Formula & Space group & System & Theory & Remark & Result & experimental value \\
\hline
Pb3O4 & Pbam & Fe substituting for Pb (site 2 of 2), 1 in 12 & HSE06 & - & calculated max. energy gap near E_F 1.586 eV; calculated ε(lowest unoccupied) − ε(highest occupied) 1.586 eV; total spin moment per cell 4 μB; maximum local spin moment 3.438 μB & undoped Pb3O4 (P42/mbc): band gap 2.1 eV (powder, optical) \\
ordered Ga₀.₈Al₀.₂P₀.₂Sb₀.₈ & R3m, #160 & Cd substituting for Ga (Cd_Ga) (site 3 of 4), 1 in 12 & N12 & - & substitutional energy 0.85 eV & - \\
BaCoGa₄ & Pmma, #51 & neutral antisite Ga on the Co sublattice (Ga_Co), 24-atom cell, from the pure elements & HSE06 & doubtful: it includes the strain energy of another functional's geometry & formation enthalpy 0.07 eV & - \\
Co2Ni2Ge3Si5 & Cm & - & PET-OMat-S (machine-learned potential) & - & compression modulus 144 GPa & - \\
LaNiBi & F4̄3m, #216 & (1 1 0) facet, 9.4 Å film & rMS-RPBEl & doubtful: it includes the strain energy of another functional's geometry & surface energy 0.88 J m-2 & - \\
BaH₅O₃Br & P4/nmm, #129 & N substituting for O (N_O) (1-fold site), 1 in 12 & PBEsol+D3 & doubtful: it includes the strain energy of another functional's geometry & substitutional energy 4.97 eV & - \\
ordered NaSe₀.₇₅S₀.₂₅ & P3m1, #156 & - & SevenNet-0 (machine-learned potential) & - & compression modulus 21 GPa & - \\
BaS2 & C2/c & - & PBEsol & - & enthalpy of formation -1.48 eV atom⁻¹ & - \\